Simulation summary

Ac2 Al1 Fe1 O6 (P4/mbm); r²SCAN+U; volume 12.1 Å³ per atom
boron oxide-I; HSE06; theoretical band gap 8.51 eV [experiment: band gap 9.0 eV (α, hexagonal)]
manganese(III) fluoride (MnF3) (C2/c), start: HSE06; spin-polarised G₀W₀@HSE06 (with r²SCAN+U's spin-orbit coupling added); band gap by G0W0 from HSE06 with spin-orbit coupling 4.20 eV; splitting of the conduction edge between the spins by G0W0 from HSE06 with spin-orbit coupling 2.36 eV; margin from the conduction edge up to the lowest empty d level by G0W0 from HSE06 with spin-orbit coupling 0.00 eV
Al3 O7 V1 (C2), (110) surface plane; r²SCAN (remark: may be polar); surface energy 1.36 J/m²
Fe2 O11 Zn8 (P2); r²SCAN+U; bulk modulus 140 GPa
ZnWO3 (C2/c); r²SCAN+U; density 8.78 g/cm³; energy above competing phases 104 meV/atom
Cr2 N2 Nb1 (P-3), spin-restricted; r²SCAN+rVV10; volume 10.8 Å³ per atom
nickel orthosilicate (Ni2SiO4) (Pmma); r²SCAN+U; volume 9.8 Å³ per atom [experiment: Ni2SiO4 (Pnma): volume 10.10 Å³/atom (298 K, diffraction)]
Pt2 Se1 (Pm); r²SCAN+rVV10; formation energy -0.19 eV per atom
Cu1 O3 Ru1 (P21/c); r²SCAN; theoretical band gap 0.14 eV
niobium oxyphosphate (NbO(PO4)) (P-4m2); a fit to the RPA's screening (on r²SCAN's bands); inverse range of the screening 1.37 Å⁻¹
Cu2V3O6 (P-1); r²SCAN+U; shear modulus 38 GPa; Young's modulus 104 GPa
Hg1 I2 Se2 Zn2 (Fmm2); r²SCAN; volume 30.9 Å³ per atom
Ba2 Cr1 O6 Ru1 (Fm-3m); r²SCAN; largest atomic moment 2.24 μB; magnetisation 0.00 T; lead of parallel spins over the best other order -279.8 meV per magnetic atom
Ag3 F8 Sn1 (C222); r²SCAN (remark: the magnetic order is undecided); net magnetic moment 0.08 μB per atom
CaSc2Si2 (P2/c); r²SCAN (remark: the magnetic order is undecided); largest atomic moment 0.24 μB; magnetisation 0.07 T; size of the spin polarisation at Fermi level 35 %; lead of parallel spins over the best other order 0.0 meV per magnetic atom
SrAcFeTaO6 (Pc); r²SCAN+U; shear modulus 57 GPa; Young's modulus 151 GPa
Co2 Te3 (R-3); PBEsol; volume 19.7 Å³ per atom
YPtAl (P-6m2); r²SCAN; net magnetic moment 0.00 μB per atom
Pd3Hg5Te (Ima2); r²SCAN+rVV10; density 12.47 g/cm³; cohesive energy 2.37 eV/atom; states at Fermi level 0.33 per eV per atom
Ag1 Co1 Mo1 Si1 V1 Zn1 (P1); r²SCAN; volume 13.4 Å³ per atom
Fe1 Hf1 Si3 (P63/mmc); r²SCAN; density 7.43 g/cm³; energy above competing phases 403 meV/atom; cohesive energy 5.12 eV/atom; states at Fermi level 0.50 per eV per atom
MgMoO3 (Cmcm); r²SCAN+U; largest atomic moment 0.54 μB; magnetisation 0.00 T; lead of parallel spins over the best other order -39 meV per magnetic atom
Li2Sc3AsS4 (R-3m); r²SCAN; formation energy -1.93 eV per atom
Cu1 Hg1 Mn2 (Fm-3m), double counting: fixed, bands: r2scan, kelvin: 600; r²SCAN+DMFT at 600 K with a fixed double counting; magnetic ions' share of the states at the poorer edge of the gap by DMFT, taken as 0 if there is no gap or a wide band sets it 0.00 %; mean lasting moment of the Mn atoms by DMFT 3.60 μB
Al1 As3 V2 (P21); r²SCAN+rVV10; net magnetic moment 0.00 μB per atom
B6 Be13 C2 Si3 (I-43m); diffusion Monte Carlo on cohesion (with LDA's fixed nodes, against r²SCAN); correction by diffusion Monte Carlo to the cohesive energy -0.34 eV per atom
Sr2Gd2O5 (C2/m); r²SCAN; volume 17.3 Å³ per atom
HfTa2O7 (P212121); r²SCAN+rVV10; net magnetic moment 0.00 μB per atom
zinc gallium selenide (ZnGa2Se4) (P21/m), (001) surface plane; r²SCAN+rVV10; surface energy 0.13 J/m²
Fe5 Mn2 (P-1), (-221) surface plane; r²SCAN; surface energy 2.16 J/m²
Fe1 Hf1 (Cmcm), (130) surface plane; r²SCAN; surface energy 1.94 J/m²